{"compound": "tetragonal GeInSbSe₄", "space_group": "I4̄m2, no. 119", "method": "GGA-PBEsol", "atomic volume [Å³ per atom]": 25}
{"compound": "monoclinic HgZn₅S₄Se₂", "space_group": "Cm, no. 8", "system": "biaxially strained by +0.5% in the (001) plane", "method": "GGA-PBE", "atomic volume [Å³ per atom]": 22}
{"compound": "orthorhombic Cd₃CS", "space_group": "Pmmm, no. 47", "method": "GGA-PBE", "atomic volume [Å³ per atom]": 21}
{"compound": "tetragonal lanthanum niobate", "space_group": "P4̄m2, no. 115", "method": "GGA-PBE", "atomic volume [Å³ per atom]": 13, "observed": "LaNbO4 (C2/c): volume = 13.95 Å³/atom (diffraction)"}